At the HSE06@PBE level, Ga$_{2}$TeSe [No. 187] (P-6m2 order with 5% unlike pairs) shows a theoretical energy band gap of 0.9 eV. In the lab, GaTe0.5Se0.5 (alloy, monoclinic, C2/m) shows a band gap of 1.8 eV (nanostructure, photoluminescence).
At the PBEsol level, rock-salt ZnO [No. 225] (-0.5% biaxial strain in the (001) plane) shows a theoretical energy band gap of 0.8 eV. Experimentally, unstrained ZnO (wurtzite, P63mc) has a band gap of 3.2 eV.
At the GLLB-SC level, KAuS$_{5}$ [No. 72] (+2.4% shear strain between [010] and [001]) shows a theoretical energy band gap of 3.2 eV.
According to r2SCAN, YInAlN3 [P-3m1] (P-3m1 order with 33% unlike pairs) has a theoretical energy band gap of 1.7 eV.
According to GW (G0W0@PBEsol), InAlN$_{2}$ [No. 160] has a theoretical energy band gap of 1.6 eV. Experimentally, Al0.5In0.5N (alloy, wurtzite, P63mc) has an optical gap of 2.56 eV (film, sputtered on sapphire, degenerate n-type 10^20-10^21 cm-3, Burstein-Moss shifted).
At the TASK level, Ba$_{2}$SrTi$_{3}$O$_{9}$ [No. 164] shows a theoretical energy band gap of 2.5 eV.
According to r2SCAN, Al3AsSb2 [Imm2] (+2.4% biaxial strain in the (001) plane, other dimensions held) has a theoretical energy band gap of 1.4 eV.
According to WC, CsCu3S2 [P-3m1] (-1.5% uniaxial strain along [1-100]) has a theoretical energy band gap of 1.7 eV.
At the PBE0@PBE level, In2GaAlS6 [R3] shows a theoretical energy band gap of 2.2 eV.
At the HSEsol level, Ni$_{3}$SeO$_{6}$ [No. 146] (remark: not the ground state) shows a theoretical energy band gap of 1.7 eV.
At the HSE06 level, low quartz (SiO$_{2}$) (+1% biaxial strain in the (0001) plane) shows a theoretical energy band gap of 7.6 eV. Experiment gives unstrained SiO2 (quartz, P3121) a band gap of 9.0 eV (approximate).
At the PBE0@PBE level, AuAlSe$_{2}$ [No. 31] (+2.4% uniaxial strain along [100]) (remark: doubtful: the k-points may have missed a band edge, or a crossing of bands) shows a theoretical energy band gap of 1.7 eV.
At the HSE06@PBE level, Al$_{2}$TaNbO$_{8}$ [No. 8] (+1.5% biaxial strain in the (001) plane, other dimensions held) shows a theoretical energy band gap of 5.6 eV.
According to LDA, AgAs3 [Pm-3m] has a theoretical energy band gap of 0.0 eV.
At the PBE+SOC level, Au2CuSn3 [P63/mmc] shows a theoretical energy band gap of 0.0 eV.
At the optB88-vdW level, WMoTe$_{4}$ [No. 11] (-1.2% biaxial strain in the (001) plane) shows a theoretical energy band gap of 0.0 eV.